Calculated properties

compound	space group	functional	volume [Å³ per atom]	experimental value
Co4Pd	I4/m	r²SCAN+rVV10	11.6	-
Co3TiS5	P-6m2	r²SCAN+rVV10	17.2	-
cubic perovskite BaVO3	-	r²SCAN	12.2	-
CaZnUO5	C2/c	r²SCAN	14.6	-
Ba2SrWO6	R-3	HSE06	15.8	-
HoNiPb5	Cmcm	r²SCAN	27.2	-
CdCN2	R-3m	r²SCAN	13.2	volume 13.10 Å³/atom (diffraction)
InHf3N5	P-1	r²SCAN	13.1	-